Calculated properties

VZrC2 (P4/nmm) / PBEsol / volume 10.9 Å³ per atom
InAlPSb (P3m1) / LAK (remark: doubtful: it includes the strain energy of another functional's geometry) / formation energy -0.34 eV per atom
GeSi5N8 (R-3m), +2.4% biaxial strain parallel to (0001), zero out-of-plane strain / HSE06@PBE / calculated band gap 3.23 eV
CuGe2SnO5 (P3m1), uniaxial strain ∥ [1-100]: +1.5% / rev-vdW-DF2 / calculated band gap 0.00 eV
Sr2InPO6 (P4/mmm) / MACE-MPA-0 (machine-learned potential) / shear modulus (Hill average) 76.34 GPa / Young's modulus (Hill average) 189.0 GPa / elastic constant C11 235.2 GPa / elastic constant C12 77.68 GPa / elastic constant C13 59.25 GPa / elastic constant C33 221.6 GPa
wurtzite tin monocarbide, hexagonal wurtzite as starting point / PBE / energy relative to the P63mc structure -0.48 meV/atom
GeSiO4 (P321), pressurized to 9 GPa / rigid-ion Morse (force field) / volume 15.2 Å³ per atom
lanthanum aluminum oxide (R-3) / HSE03 / calculated smallest direct gap 5.629 eV [observed: LaAlO3 (R-3c): band gap 5.6 eV (single crystal, optical measurement)]
MnCoOS (Cm), uniaxial strain ∥ [010]: +2% / PBE (remark: doubtful) / longest distance from Mn to its first shell of neighbours 2.122 Å
titanium(IV) oxide-II (Pbcn), uniaxial ε_[001] = +1%, ε⊥ = 0 / PBEsol / mean distance to the nearest neighbour 1.872 Å / shortest distance from Ti to its first shell of neighbours 1.872 Å / longest distance from Ti to its first shell of neighbours 2.088 Å
Ga3Al3As5Sb (P3m1) / GFN1-xTB (tight binding) / elastic constant C44 22.51 GPa / Poisson's ratio (Hill average) 0.330 / Vickers hardness (empirical estimate) 3.519 GPa / longitudinal speed of sound in a polycrystal 4.465 km/s / transverse speed of sound in a polycrystal 2.250 km/s / elastic Debye temperature 261.7 K
ScIn2GaO6 (R3), +2.4% biaxial strain in the (0001) plane, other dimensions held / PBE / mean distance to the nearest neighbour 2.088 Å / shortest distance from Ga to its first shell of neighbours 2.022 Å / longest distance from Ga to its first shell of neighbours 2.163 Å
GaAgTe2 (P-421m) / PBE / density of states within about 0.2 eV of the Fermi level 0.391 states/eV per atom
Nb6WC2N5 (P3m1) / AM05 / calculated band gap 0.00 eV
Sn2SSe2Te (P3m1), at 8 GPa / PBE+D3(BJ) (remark: doubtful: the k-mesh, or the interpolation on it, may be too coarse) / change in volume -14.37 %
GeSi3C3Sn (Cm) / PBEsol / formation energy 0.45 eV per atom
19H-carborundum / PBEsol (remark: doubtful: it includes the strain energy of another functional's geometry) / formation energy -0.27 eV per atom [observed: SiC (cubic, beta, F-43m): formation enthalpy -65.3 kJ/mol, or -0.338 eV/atom (298.15 K)]
HfGeTi2O8 (Pmm2), -1% biaxial strain in the (001) plane / rev-vdW-DF2 / hole mass (harmonic mean over directions) 2.136 m_e
AgHg2GaO4 (P2/m) / PBEsol / density 9.368 g/cm³ / mean distance to the nearest neighbour 2.036 Å / lattice constant a 6.171 Å / lattice constant b 3.150 Å / lattice constant c 6.287 Å / β of the conventional cell 111.2 °
rutile-type ZrO2 (P42/mnm) / WC / volume 12.8 Å³ per atom [observed: ZrO2 (P21/c): volume 11.74 Å³/atom (diffraction)]
ScInB2O6 (R-3), uniaxial strain ∥ [1-100]: -1.2% / PET-MAD-S 1.6 (machine-learned potential) / volume 10.2 Å³ per atom
Pt2PdCoSi4 (Pm) / revPBE / density of states within about 0.2 eV of the Fermi level 0.287 states/eV per atom
Cd2TiSnO6 (R3), +1.6% biaxial strain parallel to (0001), zero out-of-plane strain / PET-MAD-S 1.6 (machine-learned potential) / energy relative to the unstrained cell 8.154 meV/atom / mean in-plane stress, positive in tension 6.400 GPa
Ru2Co2CuAl3 (P2/m) / SevenNet-0 (machine-learned potential) / formation energy -0.39 eV per atom